First-principles data

| crystal | space group | lab value | theory | atomic volume [Å^3/atom] |
|---|---|---|---|---|
| chromium tetraphosphide | C2/c | - | optB86b-vdW | 14.9 |
| B32 LiIn | - | volume 19.53 Å³/atom (diffraction) | r2SCAN0 | 19.4 |